DFT results

We ran revPBE on copper(II) oxysulfate in C2/m, monoclinic and found that its computed least direct gap is 0.37 eV.
We ran HSEsol on MnPd in Pm$\bar{3}$m, cubic and found that its formation energy is -0.73 eV/atom.
We ran DFT-r2SCAN on zinc-blende GaAs in F-43m and found that its electronic permittivity is 11.6. In experiments on GaAs (F-43m), the electronic permittivity is 10.9 (300 K).
When chalcopyrite copper indium disulfide in I$\bar{4}$2d, tetragonal is calculated with DFT-r2SCAN, the highest phonon at Γ with LO-TO splitting is 339 cm⁻¹.
We ran DFT-PBE on livingstonite (HgSb$_{4}$S$_{8}$) and found that its volume is 25.8 Å³/atom. When it is measured, the volume is 24.64 Å³/atom (diffraction).
When alpha-SnS in Pnma is calculated with optB86b-vdW, the longitudinal speed of sound is 3.53 km/s, the transverse speed of sound is 2.08 km/s and the Debye temperature is 232 K. Measurements on it find a longitudinal speed of sound of 3715 m/s, or 3.715 km/s (ultrasonic pulse echo), a transverse speed of sound of 1701 m/s (ultrasonic pulse echo) and a Debye temperature of 270 K (orthorhombic, 80 K).
We ran PBE+U on pyrite-type manganese diselenide and found that its spin moment of Mn is 4.51 μB. As measured, it has an ordered moment of 5 μB (cubic, for Mn, 4.2 K).
We ran DFT-HSE06 on zircon (ZrSiO$_{4}$) (structure relaxed at the r²SCAN level) and found that its computed band gap is 6.43 eV. Measurements on it find a band gap of 7.1 eV (estimate from synchrotron-excited luminescence spectra).
When triclinic thallium antimony disulfide (structure from r2SCAN with the rVV10 vdW correction) is calculated with DD-RSH-CAM with spin-orbit coupling, the computed least direct gap is 1.85 eV. As measured, it has a smallest direct gap of 1.69 eV (300 K, reflectivity).
We ran HSEsol on scheelite strontium tungsten oxide in I4$_{1}$/a, tetragonal and found that its lattice constant a is 5.387 Å and its lattice constant c is 11.773 Å. Experiment gives it a = 5.41, c = 11.92 Å (H0_4 type).
When Heusler Pd$_{2}$HfAl is calculated with vdW-DF3-opt2, the lattice constant a is 6.383 Å. As measured, Pd2HfAl (Fm-3m) has a = 6.367 Å (295 K, powder X-ray diffraction).
When ThS in Fm-3m is calculated with revPBE, the formation energy is -1.76 eV/atom. When it is measured, the formation enthalpy is -418.7 kJ/mol (face-centred cubic).